First-principles data

[PBEsol] hexagonal silicon dioxide (SiO2) in P6_222: wavenumber of the lowest-lying optical phonon at the Brillouin zone centre (negative if imaginary) = -65.14 1/cm, one-third of the trace of the high-frequency dielectric tensor = 2.370, long-wavelength refractive index n_∞ averaged over polarisation directions = 1.540, birefringence (n_e − n_o) = 0.006 [lab value: refractive index = 1.54 (high (β) quartz, at 589 nm, average over directions, high-temperature form), size of the birefringence = 0.007 (β-quartz (high temperature), high-temperature phase); SiO2 (amorphous): electronic permittivity = 2.13 (293 K, square of refractive index)]
[HSE06@PBE] NaNbO3 in Pm-3m: computed E_g (direct) = 4.350 eV [lab value: NaNbO3 (Pbcm): smallest direct gap = 4.45 eV (295 K, spectroscopic ellipsometry)]
[MACE-MPA-0 (machine-learned potential)] Pt3Cu in Pmmm, +1.2% uniaxial strain along [001]: V/N = 14.9 Å^3/atom
[PBEsol] γ-germanium(IV) nitride (remark: doubtful): E_form = -0.12 eV atom⁻¹ [lab value: Ge3N4 (phase not stated): formation enthalpy = -65.3 kJ/mol (298 K)]